Computed values

crystal & space group & theory & volume [Å³/atom] & experiment \\
\hline
CaAs$_{2}$O$_{6}$ & P$\bar{3}$1m & LDA & 11.2 & - \\
Pt$_{3}$In & Cmmm & HSEsol+SOC & 15.8 & Pt3In (Pm-3m): volume = 15.86 Å³/atom (diffraction) \\
Sc$_{2}$Te$_{3}$ & R$\bar{3}$c & OFR2 & 29.6 & Sc2Te3 (Fddd): volume = 29.41 Å³/atom (298 K, diffraction) \\
Zn$_{6}$Te$_{5}$Se & Cm & HISS & 27.5 & - \\